First-principles data

* FePtNi (space group Amm2): SevenNet-l3i5 (machine-learned potential) (remark: doubtful: it relaxed to a cell whose proportions differ from the given one's by over 8%) shear modulus (Hill average) 39.43 GPa, Young's modulus (Hill average) 108.0 GPa, Poisson's ratio (Hill average) 0.370, longitudinal speed of sound in a polycrystal 3.773 km/s, transverse speed of sound in a polycrystal 1.714 km/s, elastic Debye temperature 246.1 K
* O3-lithium chromium oxide, -0.8% uniaxial strain along [0001]: HSE03 (remark: not the ground state) largest spin moment on one atom 2.869 μB [observed: unstrained LiCrO2 (R-3m): ordered moment = 2.68 μB (for Cr, give or take 0.13)]
* Co2NiRu2 (space group I4mm): PBEsol elastic constant C13 192.0 GPa, elastic constant C33 382.9 GPa, elastic constant C44 201.7 GPa, largest spin moment on one atom 0.750 μB, Poisson's ratio (Hill average) 0.250, longitudinal speed of sound in a polycrystal 6.457 km/s
* AlCZr2 MAX phase (space group P63/mmc): MACE-MPA-0 (machine-learned potential) elastic constant C44 86.33 GPa, Poisson's ratio (Hill average) 0.243, longitudinal speed of sound in a polycrystal 6.751 km/s, transverse speed of sound in a polycrystal 3.935 km/s, elastic Debye temperature 502.8 K
* mercuric chloride (space group Cmc21): rev-vdW-DF2 theoretical smallest direct gap 2.804 eV [observed: HgCl2 (Pnma): band gap = 4.4 eV]
* Cu2MgTe4Ti (space group Pmm2): N12 (remark: doubtful: it includes the strain energy of another functional's geometry) energy relative to the I-42m order 28.30 meV/atom
* AlInSb2 (space group R3m), -1% biaxial strain in the (0001) plane: r2SCAN (remark: without LO-TO splitting) highest zone-center phonon 314 cm-1
* C3H9IPb (space group P21/m): rVV10 (remark: without LO-TO splitting) highest zone-center phonon 3110 cm-1
* CdCu2Ga2S6Zn (space group P1): LDA electron effective mass 0.12 m_e
* InGaBi2 (space group C2/m), +1.6% biaxial strain in the (001) plane: LDA density of states within about 0.2 eV of the Fermi level 0.411 states/eV per atom
* BaAuZn2Ga (space group I4mm): r2SCAN elastic constant C33 78.85 GPa, elastic constant C44 26.46 GPa, Poisson's ratio (Hill average) 0.381, longitudinal speed of sound in a polycrystal 3.182 km/s, transverse speed of sound in a polycrystal 1.395 km/s, elastic Debye temperature 166.8 K
* Al5NbNiRu5 (space group I-4m2): HSE06 formation energy -0.88 eV/atom
* Zn2SSe (space group Cm), +1% uniaxial strain along [100], other dimensions held: r2SCAN electron effective mass 0.16 m_e
* Sc5PSe4 (space group I4/m), +0.8% uniaxial strain along [100]: PBEsol theoretical band gap 0.00 eV
* AgAl4 (space group R-3m), -3.6% uniaxial strain along [1-100]: EAM (force field) energy relative to the unstrained cell 6.478 meV/atom, uniaxial stress, positive in tension -3.520 GPa
* Br5ClRb2Ti (space group I4mm), on the lattice of Rb2ZrClBr5: PBEsol onset of strong absorption (10 per μm) 1.877 eV, reflectance at 589 nm 25.60 %, refractive index at 589 nm 2.485, extinction coefficient at 589 nm 1.102, refractive index at 193 nm 1.780, extinction coefficient at 193 nm 0.426
* α-cristobalite GeO2 (space group P41212), +2% uniaxial strain along [100]: PET-OMAD-S (machine-learned potential) energy relative to the unstrained cell 0.710 meV/atom, uniaxial stress, positive in tension 0.797 GPa
* PNO2H6 (space group C2/m): r2SCAN+D3(BJ) (remark: doubtful: it includes the strain energy of another functional's geometry) formation energy 0.40 eV/atom [observed: PNO2H6 (Cmme): formation enthalpy = -180 kcal/mol (298 K)]
* Al5Co2Ta (space group I4/mmm), at 3 GPa: PET-OMat-S (machine-learned potential) volume 13.6 Å³/atom
* SbSc4Te4 (space group C2/m), +2% uniaxial strain along [001]: PET-OMAD-S (machine-learned potential) volume 27.0 Å³/atom
* plutonium disilicide (space group I41/amd): LDA (remark: not the ground state) volume 17.6 Å³/atom [observed: volume = 17.99 Å³/atom (diffraction)]
* Mo2O4Zn (space group Fd-3m), -0.75% uniaxial strain along [110]: PET-MAD-S 1.6 (machine-learned potential) volume 11.1 Å³/atom
* Au9Ga2Zn (space group P4/mmm): vdW-DF-C09 density of states within about 0.4 eV of the Fermi level 0.359 states/eV per atom
* HfLiPd2 (space group Fm-3m), on the lattice of MgHfPd2: r2SCAN mean distance to the nearest neighbour 2.805 Å, mean distance from the Li site to its 8 nearest neighbours 2.805 Å
* PSb3Ti (space group Pm), +3% uniaxial strain along [010], other dimensions held: HSE06 (remark: doubtful) energy relative to the unstrained cell 7.048 meV/atom
* C5H6O2 (space group P21/c), at 4.5 GPa: BEEF-vdW volume 7.7 Å³/atom [observed: C5H6O2 (P21/c) at ambient pressure: volume = 9.14 Å³/atom (163 K, diffraction)]
* Ag2Ga2MgY2 (space group P1), P1 order: r2SCAN+D3(BJ)-ATM (remark: doubtful: it includes the strain energy of another functional's geometry) energy relative to the C2/m order 39.79 meV/atom
* BaGa2MgZn (space group F222): optB88-vdW (remark: doubtful: it includes the strain energy of another functional's geometry) formation energy -0.42 eV/atom
* Ag2Al2STe3 (space group P1): DD-r2SCANH theoretical band gap 2.37 eV
* NbPt2S8Sn (space group P2/m): r2SCAN+rVV10 formation energy -0.68 eV/atom
* Ga2MgY3 (space group P4/mmm): r2SCAN volume 24.2 Å³/atom
* CaV2O6 (space group C2/m), -1.5% uniaxial strain along [010]: r2SCAN longest distance from Ca to its first shell of neighbours 2.348 Å, mean transverse strain 0.734 %